Compound, Space group, System, Method, Remark, Result, lab value
MoS2 (molybdenum(IV) sulfide), -, "sheet, +1.6% in-plane uniaxial strain perpendicular to the shortest lattice vector", r2SCAN, -, strain energy per atom 2.745 meV atom⁻¹; 2D uniaxial stress σ (positive in tension) 1.996 N/m, -
Sc4YN5, C2/m, -, HSE06, -, calculated bandgap 1.0 eV, -
CoPtSi2, P2_1, -, PBE, -, D_calc 10.03 g/cm^3; average nearest-neighbor distance 2.365 Å; length of lattice vector a 4.583 Å; cell length b 4.676 Å; cell length c 4.795 Å; lattice angle β of the conventional cell 91.47 deg, -
TiSi (titanium monosilicide), Cmmm, +1.5% (001) biaxial strain, PBEsol, -, longest center-to-vertex distance in the Ti coordination polyhedron 2.800 Å; lattice strain Δd/d0 of the (001) planes -1.163 %, -
Co, Fm-3m, -, PBE, -, cell volume per atom 11 A^3/atom, volume 11.17 Å³/atom (diffraction)
AlB2-type MgB2, P6/mmm, -, LDA, -, K0 161 GPa, bulk modulus 147.2 GPa
Ag3Zn, Pm-3m, -, rev-vdW-DF2, -, cell volume per atom 17 A^3/atom, -
ordered Si2.5Sn0.5C2, R3m, -, revTPSS, doubtful: it includes the strain energy of another functional's geometry, E_f 0.8 eV per atom, -
BN (boron nitride), Fmm2, -1.5% (010) biaxial strain, LDA, -, strain energy per atom 14.19 meV atom⁻¹; average of the two in-plane principal stresses (tension taken as positive) -17.77 GPa, -
rutile-type manganese difluoride, -, -, r2SCAN, -, calculated bandgap 3.0 eV, band gap 9.0 eV (rutile)
PbSi3C4, P3m1, -, PET-OMat-S+D3(BJ) (machine-learned potential), -, softest optical mode frequency at q = 0 (negative if unstable) 80.56 1/cm, -
ordered PbS0.2Te0.8, I4/mmm, +1% (001) biaxial strain, HSE06, -, calculated Eg (direct) 0.790 eV, -
alpha-Si3N4, P31c, -2.25% biaxial strain in the (0001) plane, PBEsol, -, reciprocal of the direction-averaged inverse hole effective mass 1.520 m_0; average of the two in-plane principal stresses (tension taken as positive) -10.96 GPa, -
ordered GaTe0.25Se0.25S0.5, P3m1, +1.6% (0001) biaxial strain, HSE06@PBE, -, calculated Eg (direct) 1.043 eV, -
Hf2TaNi2Si3, Cm, -2.4% (001) biaxial strain, PBEsol, -, length of lattice vector a 9.353 Å; cell length b 3.688 Å; cell length c 12.99 Å; D_calc 10.96 g/cm^3; average nearest-neighbor distance 2.385 Å; minimum distance from Ta to its nearest neighbors 2.612 Å, -
tetragonal germanium oxide, -, -, MACE-MPA-0 (machine-learned potential), -, Hill shear modulus 129.6 GPa; VRH Young's modulus 320.9 GPa; elastic tensor component C11 275.3 GPa; elastic tensor component C12 139.3 GPa; elastic tensor component C13 146.5 GPa; elastic tensor component C33 474.8 GPa, "shear modulus 150.8 GPa (rutile structure, 298 K, isotropic average), Young's modulus 378 GPa (tetragonal), C11 337.2 GPa (rutile structure, 298 K), C12 188.2 GPa (rutile structure, 298 K), C13 187.4 GPa (rutile structure, 298 K), C33 599.4 GPa (rutile structure, 298 K)"
WSSe, -, "sheet, -0.75% uniaxial strain along a shortest lattice vector", PBEsol, -, strain energy per atom 0.817 meV atom⁻¹; 2D uniaxial stress σ (positive in tension) -1.063 N/m, -
VNbCo6, P4/mmm, -, SevenNet-l3i5 (machine-learned potential), -, E_f -0.2 eV per atom, -
Cs4As3Cl3, Cm, -1% (001) biaxial strain, PBE+D3, -, calculated Eg (direct) 0.370 eV, -
BaSrOS, R3m, -, SevenNet-l3i5+D3(BJ) (machine-learned potential), -, cell volume per atom 24 A^3/atom, -
NaMgAs, P4/nmm, "(001) in-plane biaxial strain of -2.25%, no out-of-plane cell relaxation", PBE0, -, calculated bandgap 2.6 eV, -
TiCr3N2, Imm2, lattice fixed to that of TiMo3N2, PBEsol, doubtful, mean density of states in a window of roughly ±0.2 eV centred on EF 1.084 states/eV per atom, -
Y2ScInN4, P4mm, -, LDA, -, E_f -1.6 eV per atom, -
Ti2VSnSe8, P-3m1, "(0001) in-plane biaxial strain of -3.6%, no out-of-plane cell relaxation", LDA, -, magnetic moment 0.1 μB/atom, -
ordered SnS1.25Se0.75, R3m, +1.6% (0001) biaxial strain, PBE, -, electron effective mass 0.36 m_0, -
cubic ZrO2, Fm-3m, -, WC, -, reciprocal of the direction-averaged inverse hole effective mass 0.705 m_0, -
B2NSb, Amm2, lattice fixed to that of B2NAs, LDA, -, mean density of states in a window of roughly ±0.4 eV centred on EF 0.180 states/eV per atom, -
TaW5N6, Pm, +0.8% (001) biaxial strain, PET-OMat-S (machine-learned potential), -, cell volume per atom 11 A^3/atom, -
ordered ZrTa0.5Nb0.5N2, P-6m2, +1.5% (11-20) biaxial strain, PBE, -, length of lattice vector a 3.096 Å; cell length c 11.32 Å; D_calc 9.164 g/cm^3; average nearest-neighbor distance 2.242 Å; minimum distance from Nb to its nearest neighbors 2.224 Å; longest center-to-vertex distance in the Nb coordination polyhedron 2.248 Å, -
SmAgGa3, I-4m2, lattice fixed to that of SmCuGa3, r2SCAN, -, magnetic moment 1.1 μB/atom, -
TiWO4, I-4m2, -2.25% biaxial strain in the (001) plane, PET-MAD-S 1.6 (machine-learned potential), -, cell volume per atom 11 A^3/atom, -
SrFe2Bi2, Pm, -, PBE, -, length of lattice vector a 4.983 Å; cell length b 4.475 Å; cell length c 11.21 Å; lattice angle β of the conventional cell 93.10 deg, -